Simulation summary

## Ti2Fe (space group I4/mmm, No. 139), (110) slab, 6.3 Å film
r2SCAN results
surface energy: 2.17 J/m²

## zinc-blende BP (space group F-43m)
r2SCAN results
lattice constant a: 4.532 Å
measured: a = 4.534 Å (zinc blende, single crystal, X-ray diffraction)